First-principles data

LaHfTaO6 in P312 was studied in DFT (r2SCAN), where its static k value equals 24.1. Within DFT (r2SCAN), LiCr4N5 in C2/m is found to have a ρ_calc of 5.50 g/cc, a formation energy with respect to competing phases of 45 meV/atom, an atomization energy per atom of 4.71 eV atom⁻¹ and a DOS at the Fermi level of 0.09 per eV per atom. Within hybrid DFT (HSE06), In2O3 in R-3 is found to have a computed band gap of 2.54 eV. In experiments on In2O3 (Ia-3), the band gap is 2.8 eV (indirect). Within r2SCAN+rVV10, GaVI2Br in Cmcm is found to have a volume per atom of 29.9 Å3/atom. A neutral O vacancy in Mg2HfTiO6 in R3 (O-rich) was studied in r2SCAN+U, where its energy of formation equals 6.79 eV. ZnRh4O8 in Imm2 was studied in hybrid DFT (HSE06) (remark: the magnetic order is undecided), where its maximum atomic magnetic moment μ_max equals 0.29 μ_B and its Js equals 0.15 T. A (011) slab of Gd2W4O15 in P21/c was studied in HSE06, as a correction to r2SCAN+rVV10 (remark: about 1.2 eV more on a face of like energy), where its ionization energy (HSE06) equals 8.90 eV and its HSE06 electron affinity of the most stable surface equals 3.40 eV. A (110) slab of AlGe2AsO8 in C2/c was studied in band alignment in G0W0 (on r2SCAN's bands), where its quasiparticle ionisation energy (IE) from G_0W_0 equals 9.88 eV and its one-shot GW electron affinity at the most stable facet equals 4.97 eV. cesium hexafluorovanadate(V) (CsVF6) in R-3 was studied in DFT (r2SCAN), where its net magnetic moment μ equals 0.00 μB/atom. SrCaBN2F in R3m was studied in DFT (r2SCAN), where its formation energy equals -1.96 eV atom⁻¹. Sc15VFeRu8Pt7 in R3m was studied in DFT (r2SCAN), where its ρ_calc equals 9.25 g/cc, its formation energy with respect to competing phases equals 75 meV/atom, its atomization energy per atom equals 5.88 eV atom⁻¹ and its DOS at the Fermi level equals 0.24 per eV per atom. orthorhombic aluminium tungstate was studied in DFT (r2SCAN), where its volume per atom equals 15.4 Å3/atom. MoN2H2 in R3m was studied in r2SCAN+rVV10, where its volume per atom equals 7.9 Å3/atom. Within r2SCAN+U, Na5TlCo2Hf2V6O24 in C2/c (remark: the magnetic order is undecided) is found to have a net magnetic moment μ of 0.15 μB/atom. Within r2SCAN+rVV10, a (100) slab of U3V2O11(SeO4)3 in C2 is found to have an ionisation potential from a semi-local functional of 7.42 eV and a depth of the conduction band minimum below the vacuum level in semilocal DFT of 5.16 eV. Within r2SCAN+rVV10, indium(II) selenide (InSe) in P-3m1 is found to have a volume per atom of 29.4 Å3/atom. Sm2Ta2O7Cl2 in C2/m was studied in DFT (r2SCAN), where its shear modulus μ equals 64 GPa and its modulus of elasticity in tension equals 167 GPa. WPtAg in P2/m was studied in DFT (r2SCAN), where its formation energy equals -0.01 eV atom⁻¹. KSiTe in Fm-3 was studied in r2SCAN+rVV10, where its net magnetic moment μ equals 0.00 μB/atom. Within DFT (r2SCAN), the (11-22) surface of SnTa4O11 in P6322 is found to have a surface energy γ of 1.09 J m-2. ZnIn4As4Te in I-4 was studied in DFT (r2SCAN), where its formation energy equals -0.40 eV atom⁻¹. Within hybrid DFT (HSE06), BiAl(BO3)2 in R-3 is found to have a volume per atom of 10.2 Å3/atom. Y3Mg50Zr in P3m1 was studied in DFT (r2SCAN), where its shear modulus μ equals 18 GPa and its modulus of elasticity in tension equals 47 GPa. Ni3TeO6-type Mn2ScSbO6 was studied in r2SCAN+U, where its formation energy equals -2.42 eV atom⁻¹. Within r2SCAN+rVV10, Cs2ZnSnSe4 in I-42m is found to have a volume per atom of 31.5 Å3/atom. A neutral O vacancy in post-perovskite MgGeO3 in Cmcm was studied in DFT (r2SCAN), where its net magnetic moment of the vacancy supercell relative to the pristine supercell equals 0.00 μ_B. KSc21Zr4As20Te10 in C2/m was studied in DFT (r2SCAN), where its formation energy equals -1.46 eV atom⁻¹. Within derived from HSE06, and from the study of a defect (r2SCAN, against HSE06's band edges), an interstitial H atom (H(i)) in TiSi5O12 in P2 is found to have a H⁺ formation energy at the hydrogen donor level of 2.37 eV. Within hybrid DFT (HSE06), BaAl2O(BO3)2 in R32 is found to have a computed smallest direct gap of 6.43 eV and a computed band-gap energy (incl. SOC) of 6.38 eV. As measured, it has an optical gap of 6.19 eV. Within r2SCAN+rVV10, CsSn7Se8S6 in R-3 is found to have a ρ_calc of 4.63 g/cc, a formation energy with respect to competing phases of 12 meV/atom, an atomization energy per atom of 3.52 eV atom⁻¹ and a DOS at the Fermi level of 0.24 per eV per atom. SnGe8As in P-3m1 was studied in r2SCAN+rVV10, where its net magnetic moment μ equals 0.00 μB/atom. Within DFT (r2SCAN), a (100) slab of SrNd2Os3Si9 in Fmm2 is found to have a surface energy γ of 1.44 J m-2.